First-principles data

r2SCAN run on Al5MoTi2 in P4/mmm (remark: without LO-TO splitting) finished: highest Γ-point phonon frequency = 355 cm-1
PBE run on NiAs-type ScTe finished: cell volume per atom = 25.6 A^3/atom
PBEsol+D3 run on wurtzite ZnO in P63mc, -1% [0001] uniaxial strain finished: energy difference ΔE with respect to the unstrained lattice = 0.636 meV per atom, uniaxial stress (tension positive) = -1.646 GPa
r2SCAN run on AlCuSe2 in R-3m finished: bulk modulus = 67 GPa [experimental value: AlCuSe2 (chalcopyrite, I-42d): bulk modulus 84 GPa]
PET-OMAD-S (machine-learned potential) run on TaHfC2 in P4/nmm finished: elastic tensor component C44 = 129.3 GPa, Poisson's ratio (Hill) = 0.239, longitudinal sound speed in the polycrystalline material = 5.969 km/s, shear sound speed (polycrystalline) = 3.497 km/s, Debye characteristic temperature from elastic data = 511.1 K
PBE+D3(BJ) run on Pb3Ca in Pm-3m, at the lattice parameters of LaPb3 (remark: doubtful) finished: mean Fermi speed = 5.320 10⁵ m/s
AM05 run on Au3CuSc4 in Im-3m finished: heat of formation = -0.66 eV/atom
PET-OMAD-S (machine-learned potential) run on B2 AlNi, P = 5 GPa finished: cell volume per atom = 11.4 A^3/atom [experimental value: AlNi (Pm-3m) at ambient pressure: volume 11.96 Å³/atom (diffraction)]